{"formula": "monoclinic SrBaGeS₄", "sg": "P2₁/m", "case": "-1.6% uniaxial strain along [100]", "xc": "HSE", "theoretical direct gap Eg,dir [eV]": 3.762, "energy relative to the unstrained structure [meV per atom]": 0.924, "uniaxial normal stress (compression negative) [GPa]": -0.631}
{"formula": "orthorhombic CoNa₂Se₂", "sg": "Ibam", "case": "spins 120° spiral", "xc": "GGA-PBEsol", "D(E) averaged from about 0.4 eV below to about 0.4 eV above EF [states/eV per atom]": 0.662, "max. atomic spin moment ms [μB]": 2.031, "energy referenced to the solution from a parallel initial spin alignment [meV per Co atom]": -19.94}
{"formula": "orthorhombic SNF₃", "sg": "Pnma", "case": "at 2 GPa", "xc": "r²SCAN", "electron effective mass [mₑ]": 0.76}
{"formula": "tetragonal AgCo₆Ni", "sg": "P4/mmm", "case": "at 6 GPa", "xc": "EAM (force field)", "volume per atom [A^3/atom]": 11.6}
{"formula": "tetragonal TiCrV₂", "sg": "P4/mmm", "xc": "PET-OMat-S (machine-learned potential)", "wavenumber of the lowest-lying optical phonon at the Brillouin zone centre (negative if imaginary) [cm-1]": 143.7}
{"formula": "monoclinic C₈H₂₀AuF₆N₄P", "sg": "C2/m", "case": "at 1 GPa", "xc": "TPSSh", "theoretical bandgap energy [eV]": 4.43}
{"formula": "orthorhombic ZnAuLa", "sg": "Pnma", "case": "on the lattice of CaAuZn", "xc": "r2SCAN+SOC", "theoretical bandgap energy [eV]": 0.00}
{"formula": "orthorhombic AlIn₄P₄Sb", "sg": "Imm2", "xc": "r²SCAN", "heat of formation [eV atom⁻¹]": -0.37}
{"formula": "tetragonal ZnPt₅Fe₂", "sg": "I4/mmm", "case": "no spin", "xc": "HSE12", "theoretical bandgap energy [eV]": 0.00}
{"formula": "hexagonal AlCoU", "sg": "P6̄2m", "case": "+2.25% biaxial strain in the (0001) plane, other dimensions held", "xc": "GGA-PBEsol", "D(E) averaged from about 0.2 eV below to about 0.2 eV above EF [states/eV per atom]": 1.547, "electron spin polarization in an energy window around EF [%]": 51.66, "max. atomic spin moment ms [μB]": 1.120, "energy relative to the unstrained structure [meV per atom]": 14.07, "average in-plane stress (σxx + σyy)/2 (tensile > 0) [GPa]": 5.734}
{"formula": "tetragonal NbKO₃", "case": "-1% biaxial strain in the (110) plane", "xc": "r²SCAN", "remark": "doubtful", "electron effective mass [mₑ]": 0.43}
{"formula": "monoclinic GePtS₃Se", "sg": "Pm", "xc": "r2SCAN+rVV10", "heat of formation [eV atom⁻¹]": -0.46}
{"formula": "sylvite (KCl)", "lab value": "shear modulus = 9.4 GPa (sylvite, isotropic polycrystal average), Young's modulus = 24.25 GPa (NaCl structure, polycrystal, 298 K, Voigt-Reuss-Hill average of single-crystal constants, from single-crystal elastic constants), C11 = 40.69 GPa (cubic, single crystal, 298 K), C12 = 6.9 GPa (sylvite, single crystal, 298 K), C44 = 6.3 GPa (cubic, single crystal)", "xc": "r²SCAN", "Voigt–Reuss–Hill shear modulus [GPa]": 10.54, "Hill Young's modulus EH [GPa]": 26.78, "elastic stiffness constant C11 [GPa]": 46.85, "elastic stiffness constant C12 [GPa]": 5.83, "elastic stiffness constant C44 [GPa]": 6.51}
{"formula": "triclinic Sn₃Mg₄GeAs₈", "sg": "P1", "xc": "GGA-PBEsol", "volume per atom [A^3/atom]": 26.8}
{"formula": "Ta2Nb2GeP7", "sg": "P1", "xc": "HSE", "remark": "doubtful: it includes the strain energy of another functional's geometry", "heat of formation [eV atom⁻¹]": -0.70}
{"formula": "rhombohedral IrBaF₆", "sg": "R3̄m", "case": "-3% uniaxial strain along [11-20]", "xc": "r²SCAN", "remark": "doubtful", "energy relative to the unstrained structure [meV per atom]": 2.654}
{"formula": "tetragonal V₂Ni₂Si₃Ge", "sg": "P4mm", "xc": "optPBE-vdW", "heat of formation [eV atom⁻¹]": -0.12}
{"formula": "rhombohedral In₄CdP₄S", "sg": "R3m", "case": "-1% biaxial strain in the (0001) plane", "xc": "GGA-PBEsol", "reciprocal of the direction-averaged inverse hole effective mass [mₑ]": 0.145, "energy relative to the unstrained structure [meV per atom]": 2.212, "average in-plane stress (σxx + σyy)/2 (tensile > 0) [GPa]": -1.354}
{"formula": "PtPdSe3S", "sg": "C2/m", "case": "P-1 order with 46% unlike pairs", "xc": "r2SCAN+D3(BJ)", "D(E) averaged from about 0.4 eV below to about 0.4 eV above EF [states/eV per atom]": 0.286, "ΔE vs. Cm order [meV per atom]": -22.44}
{"formula": "orthorhombic Ni₄PdCo₂Pt", "sg": "Pmmm", "case": "+1% uniaxial strain along [100], other dimensions held", "xc": "GGA-PBEsol", "average nearest-neighbor distance [Å]": 2.544, "d_min(Ni–first shell) [Å]": 2.542, "d_max from Ni to its first coordination shell [Å]": 2.556}
{"formula": "rhombohedral Al₃AuZr₂", "sg": "R3̄m", "xc": "SOGGA11", "theoretical bandgap energy [eV]": 0.00}
{"formula": "rhombohedral Mo₂PbAg₂O₈", "sg": "R3̄m", "xc": "r²SCAN", "reciprocal of the direction-averaged inverse hole effective mass [mₑ]": 0.834}
{"formula": "Pb4SnSe3Te2", "sg": "R-3m", "xc": "optB88-vdW", "remark": "doubtful", "reciprocal of the direction-averaged inverse hole effective mass [mₑ]": 0.106}
{"formula": "tetragonal SnFeMg", "sg": "P4/nmm", "case": "spins up-up-down-down", "xc": "PBEsol+SOC", "net magnetic moment μ [μ_B/atom]": 0.00}
{"formula": "AgCo7", "sg": "P-6m2", "xc": "r²SCAN", "volume per atom [A^3/atom]": 11.5}
{"formula": "triclinic C₈H₉NTe", "sg": "P1̄", "xc": "rVV10", "wavenumber of the lowest-lying optical phonon at the Brillouin zone centre (negative if imaginary) [cm-1]": 41.43}
{"formula": "rhombohedral RuRbF₆", "sg": "R3̄m", "xc": "r²SCAN", "net magnetic moment μ [μ_B/atom]": 0.38}
{"formula": "VRuCu2", "sg": "P4/mmm", "xc": "PET-OMat-S (machine-learned potential)", "Voigt–Reuss–Hill shear modulus [GPa]": 89.82, "Hill Young's modulus EH [GPa]": 234.0, "elastic stiffness constant C11 [GPa]": 299.4, "elastic stiffness constant C12 [GPa]": 199.8, "elastic stiffness constant C13 [GPa]": 133.8, "elastic stiffness constant C33 [GPa]": 264.5}
{"formula": "tetragonal CuAuPt₄Co₂", "sg": "P4mm", "case": "+3% biaxial strain in the (110) plane, other dimensions held", "xc": "EAM (force field)", "energy relative to the unstrained structure [meV per atom]": 32.09, "average in-plane stress (σxx + σyy)/2 (tensile > 0) [GPa]": 11.74}
{"formula": "Cd4SeTe3", "sg": "P3m1", "xc": "SevenNet-0 (machine-learned potential)", "volume per atom [A^3/atom]": 34.8}
{"formula": "triclinic C₃S₈", "sg": "P1̄", "lab value": "volume = 20.98 Å³/atom (diffraction)", "xc": "PET-OMat-S+D3(BJ) (machine-learned potential)", "volume per atom [A^3/atom]": 19.8}
{"formula": "tetragonal HgZn₂CdTe₄", "sg": "I4̄", "xc": "PET-MAD-S 1.6 (machine-learned potential)", "wavenumber of the lowest-lying optical phonon at the Brillouin zone centre (negative if imaginary) [cm-1]": 36.65}